Compound  Symmetry  System  Method  Theoretical band gap [eV]  experimental value
Pd8In  I4/mmm  -  vdW-DF-C09  0.00  -
Ag4In2SbAsSe8  Cm  -  r2SCAN  1.31  -
Y2FeC2(010) surface  C2/m  10.0 Å slab  HSE06  0.00  -
UAsS(100) surface  P4/nmm  9.5 Å slab  HSE06  0.00  bulk UAsS (P4/nmm): band gap 0 eV (a metal, no gap)